DFT results

the magnesium zinc oxide MgZnO2 [R3m, no. 160] ((0001) in-plane biaxial strain of +1%) was studied in DFT-PBE, where its static εr equals 8.1.

NiCuAl intermetallic [F-43m, no. 216] (lattice fixed to that of PtCuAl) was studied in DFT-r2SCAN, where its magnetic moment per atom equals 0.00 μB per atom.

Within WC, AgLiH2O2 [Pm, no. 6] is found to have an electronic DOS in a window of about ±0.2 eV centered on the Fermi energy of 0.037 states/eV per atom.

A two-dimensional crystal of SnSSe (strained +3% along both in-plane axes) was studied in DFT-HSE06 (remark: doubtful), where its VBM depth below vacuum equals 7.16 eV.

the tungsten molybdenum nitride WMoN2 [P3m1, no. 156] was studied in DFT-PBEsol, where its volume per atom equals 9.9 A^3/atom.

Al2PAs [Cc, no. 9] was studied in PET-OMAD-S (machine-learned potential), where its isotropic shear modulus μ (Hill approximation) equals 38.86 GPa, its Hill Young's modulus EH equals 99.55 GPa, its max. Γ phonon freq. (computed cell) equals 422.5 cm^-1 and its energy relative to the Cm ordering equals -0.017 meV/atom.

Within DFT-PBEsol, HfZr2Cr [Pmmm] (-1% biaxial strain in the (010) plane) is found to have an electronic DOS in a window of about ±0.2 eV centered on the Fermi energy of 1.460 states/eV per atom, an avg. Fermi velocity vF of 3.299 10⁵ m/s, a spin polarization ratio near the Fermi energy of -18.07 %, a maximum spin magnetic moment on a single atom of 2.203 μB, an E_strained − E_unstrained of 1.770 meV/atom and an average of the two in-plane principal stresses (tension taken as positive) of -1.478 GPa.

Within PBE0, theta-aluminum oxide is found to have a calculated energy band gap of 7.02 eV. Experiment gives it a band gap of 7.4 eV (θ).

Within WC, Ta2Nb2Si3Ge [Pm, no. 6] ((001) in-plane biaxial strain of +0.75%) is found to have an electronic DOS in a window of about ±0.2 eV centered on the Fermi energy of 0.421 states/eV per atom.

Within PBE+U, EuNd2Pd5Sn5 intermetallic [C2/m, no. 12] is found to have a volume per atom of 22.5 A^3/atom.

the tungsten molybdenum sulfide WMoS4 [P-6m2, no. 187] was studied in optB88-vdW, where its direction-averaged hole mass mh (harmonic mean) equals 0.671 m₀.

3R-niobium disulphide was studied in DFT (LDA), where its bulk modulus B equals 62 GPa. In the lab, it shows a bulk modulus of 57 GPa (3-layer polytype, powder X-ray diffraction in a diamond anvil cell to 14 GPa).